First-principles data

Th2Ru3Ga in R-3m
functional: r2SCAN
average volume per atom: 18.8 Å^3/atom

NaNd(CO3)2 in Pmc2_1
functional: PBE
average volume per atom: 11.9 Å^3/atom

β-MoB
functional: PBE
average volume per atom: 10.4 Å^3/atom
measured: MoB (I41/amd): volume = 10.23 Å³/atom (diffraction)

Cs2PtI6 in Fm-3m
functional: PBE
average volume per atom: 45.3 Å^3/atom
measured: volume = 40.73 Å³/atom (diffraction)

LiMn2Zn2P3 in P3m1
functional: r²SCAN+rVV10
average volume per atom: 17.5 Å^3/atom

AgVCl4 in Imma
functional: r²SCAN+rVV10
average volume per atom: 24.6 Å^3/atom

CsKAgSb in Pnma
functional: r²SCAN+rVV10
average volume per atom: 36.8 Å^3/atom

CaCoTc2O6 in R3
functional: r²SCAN+U
average volume per atom: 11.2 Å^3/atom